First-principles data

We ran r²SCAN on a complex of a N substitutional on O and a F substitutional on O in monoclinic HfO2 and found that its lowest total energy found for defects 4.81 Å apart minus that of the nearest pair in the 0 charge state is 0.21 eV.
We ran HSE on a Li substitutional on Al in wurtzite AlN [P63mc] (remark: shallow levels aren't counted) and found that its most positive stable net charge is 1 e and its most negative thermodynamically stable charge state is -2 e.
We ran r²SCAN on the (100) surface plane of half-Heusler HfRuSb (top layer HfSb, then Ru) and found that its work function Φ is 3.77 eV.
We ran r²SCAN on the (110) surface of EuGe2 [Cmmm] (ending in Ge over Eu) and found that its mean of the two principal surface stresses (tension positive) is 0.1 N/m.
When a Pr substitutional on La in La3InO6 [Cmc21] (4a site (0, 0.1, 0), most favorable growth conditions for the defect) is calculated with r2SCAN with HSE06 band edges (remark: further charges may be stable), the ΔE_f(q = 0) with the Fermi energy at the VBM is -0.03 eV.
We ran r2SCAN with HSE06 band edges on a Li substitutional on Sr in Sr3WN4 [Pmn21] (2a site (0, 0.14, 0), most favorable growth conditions for the defect) (remark: further charges may be stable) and found that its defect formation energy E^f for a mid-gap Fermi level is 1.31 eV.
We ran HSE on the (110) surface plane of Bi2O2(SO4) [C2/c] (top layer O (out of 5 O), then O (out of OS), S (out of OS), 4 O (out of 5 O) and Bi, from the bulk band edges) and found that its ionization potential (IP) is 8.29 eV.
We ran r2SCAN+rVV10 on the (1-10) surface plane of C12H10Cl3N2Sb [P-1] (top layer H, then Cl) and found that its specific surface energy is 0.15 J/m2.
We ran HSE on Nb5V3S20 [Cm] and found that its calculated band gap of the monolayer is 0.61 eV.
When the (103) surface plane of BiSbS3 [Pnma] (top layer S (out of BiSbS), then Sb, BiS, S and S, from the bulk band edges) is calculated with r2SCAN+rVV10, the EA is 4.09 eV.
We ran r2SCAN+rVV10 with HSE06 band edges on O on P's site in In7GaP8 [F-43m] (site 16e at 0.88 0.88 0.88, in the growth that favours it most) and found that its ΔE_f(q = +1) with the Fermi energy at the VBM is 0.54 eV and its ΔE_f(q = 0) with the Fermi energy at the VBM is 1.67 eV.
When Sn on Bi's site in Bi14Mo5O36 [C2] (site 4c at 0.24 0.0 0.81) is calculated with HSE, the (-/+) level relative to the valence band maximum is 2.09 eV and the (-/+) level's depth below the conduction band minimum is 1.54 eV.
When Mg on Ga's site next to S on O's site in beta-Ga2O3 [C2/m] is calculated with PBE0 (remark: Mg_Ga–S_O(+5) has rearranged away from the named sites; Mg_Ga–S_O(+5) may not be converged; S_O(+4) may not be converged; the host may rearrange around S_O(+4)), the association energy ((Mg_Ga–S_O)[5+] formed from Mg_Ga[+] + S_O[4+], positive = bound) is 3.50 eV.
We ran r2SCAN+rVV10 on the (101) surface plane of Ruddlesden–Popper Ba3Hf2S7 [I4/mmm] (top layer half a plane of Ba, then S, from the bulk band edges) and found that its ionization potential (IP) is 4.63 eV.
We ran r²SCAN on the (111) surface of Ca2GaNbO6 [C2/m] (ending in half a plane of O over half a plane of O and O) and found that its specific surface energy is 1.28 J/m2.
Measurements on BaSe2 (C2/c) find a volume of 33.10 Å³/atom (diffraction). We ran r2SCAN+rVV10 on BaSe2 [I41/amd] and found that its volume per atom is 32.9 Å3/atom.